{"formula": "alpha-cobalt pyrophosphate", "sg": "P21/c", "xc": "r²SCAN+U", "remark": "without LO-TO splitting", "highest optical phonon frequency at Γ [1/cm]": 1225}
{"formula": "Ca3Fe2O6", "sg": "I4/mmm", "xc": "r²SCAN+U", "remark": "has imaginary modes; without LO-TO splitting", "highest optical phonon frequency at Γ [1/cm]": 696}
{"formula": "hexagonal Cr3AlC2", "sg": "P63/mmc", "xc": "r2SCAN meta-GGA", "remark": "without LO-TO splitting", "highest optical phonon frequency at Γ [1/cm]": 660}
{"formula": "tetragonal MgGaAlO4", "sg": "P4122", "xc": "r2SCAN meta-GGA", "remark": "without LO-TO splitting", "highest optical phonon frequency at Γ [1/cm]": 751}
{"formula": "orthorhombic CsCuS4", "sg": "P212121", "xc": "r²SCAN+rVV10", "remark": "without LO-TO splitting", "highest optical phonon frequency at Γ [1/cm]": 483}
{"formula": "tetragonal Nb2FePtSn2", "sg": "I-42d", "xc": "r2SCAN meta-GGA", "remark": "without LO-TO splitting", "highest optical phonon frequency at Γ [1/cm]": 273}
{"formula": "orthorhombic CdGeAsP", "sg": "I212121", "xc": "r2SCAN meta-GGA", "remark": "without LO-TO splitting", "highest optical phonon frequency at Γ [1/cm]": 355}
{"formula": "orthorhombic YInTe3", "sg": "Ama2", "xc": "r²SCAN+rVV10", "remark": "without LO-TO splitting", "highest optical phonon frequency at Γ [1/cm]": 189}
{"formula": "CuAlSnS4", "sg": "Imma", "xc": "r2SCAN meta-GGA", "remark": "without LO-TO splitting", "highest optical phonon frequency at Γ [1/cm]": 391}
{"formula": "monoclinic BiAlS3", "sg": "P21/c", "xc": "r²SCAN+rVV10", "remark": "without LO-TO splitting", "highest optical phonon frequency at Γ [1/cm]": 447}
{"formula": "hexagonal hafnium disulfide", "sg": "P63/mmc", "xc": "r²SCAN+rVV10", "remark": "has imaginary modes; without LO-TO splitting", "highest optical phonon frequency at Γ [1/cm]": 335, "experiment": "HfS2 (1T, P-3m1): highest zone-centre phonon = 340.2 cm⁻¹ (300 K, Raman scattering)"}
{"formula": "triclinic MgV4O10", "sg": "P-1", "xc": "r²SCAN+U", "remark": "without LO-TO splitting", "highest optical phonon frequency at Γ [1/cm]": 916}
{"formula": "ZnPdGaO4", "sg": "C2/m", "xc": "r2SCAN meta-GGA", "remark": "without LO-TO splitting", "highest optical phonon frequency at Γ [1/cm]": 654}
{"formula": "orthorhombic ZnAlCrS4", "sg": "Imma", "xc": "r2SCAN meta-GGA", "remark": "without LO-TO splitting", "highest optical phonon frequency at Γ [1/cm]": 422}
{"formula": "AlOCl", "sg": "Pca21", "xc": "r²SCAN+rVV10", "remark": "without LO-TO splitting", "highest optical phonon frequency at Γ [1/cm]": 780}
{"formula": "rhombohedral SrGa2O(BO3)2", "sg": "R32", "xc": "r2SCAN meta-GGA", "remark": "has imaginary modes; without LO-TO splitting", "highest optical phonon frequency at Γ [1/cm]": 1264}
{"formula": "monoclinic Mg3VO4", "sg": "P2/c", "xc": "r²SCAN+U", "remark": "without LO-TO splitting", "highest optical phonon frequency at Γ [1/cm]": 595}
{"formula": "triclinic CaSc2MoO6", "sg": "P1", "xc": "r²SCAN+U", "remark": "without LO-TO splitting", "highest optical phonon frequency at Γ [1/cm]": 654}
{"formula": "cubic Cu3FeS4", "sg": "P-43m", "xc": "r2SCAN meta-GGA", "remark": "without LO-TO splitting", "highest optical phonon frequency at Γ [1/cm]": 354}
{"formula": "Y2TiSnO7", "sg": "Imma", "xc": "r2SCAN meta-GGA", "remark": "has imaginary modes; without LO-TO splitting", "highest optical phonon frequency at Γ [1/cm]": 785}
{"formula": "orthorhombic Rb2PtS2", "sg": "Immm", "xc": "r²SCAN+rVV10", "remark": "without LO-TO splitting", "highest optical phonon frequency at Γ [1/cm]": 353}
{"formula": "orthorhombic CdAs", "sg": "Pbca", "xc": "r2SCAN meta-GGA", "remark": "without LO-TO splitting", "highest optical phonon frequency at Γ [1/cm]": 242}
{"formula": "cubic Li9NS3", "sg": "Pm-3m", "xc": "r2SCAN meta-GGA", "remark": "without LO-TO splitting", "highest optical phonon frequency at Γ [1/cm]": 592}
{"formula": "cubic Sr2NiTeO6", "sg": "Fm-3m", "xc": "r²SCAN+U", "remark": "has imaginary modes; without LO-TO splitting", "highest optical phonon frequency at Γ [1/cm]": 779, "experiment": "Sr2NiTeO6 (C2/m): highest zone-centre phonon = 762 cm⁻¹ (powder, Raman)"}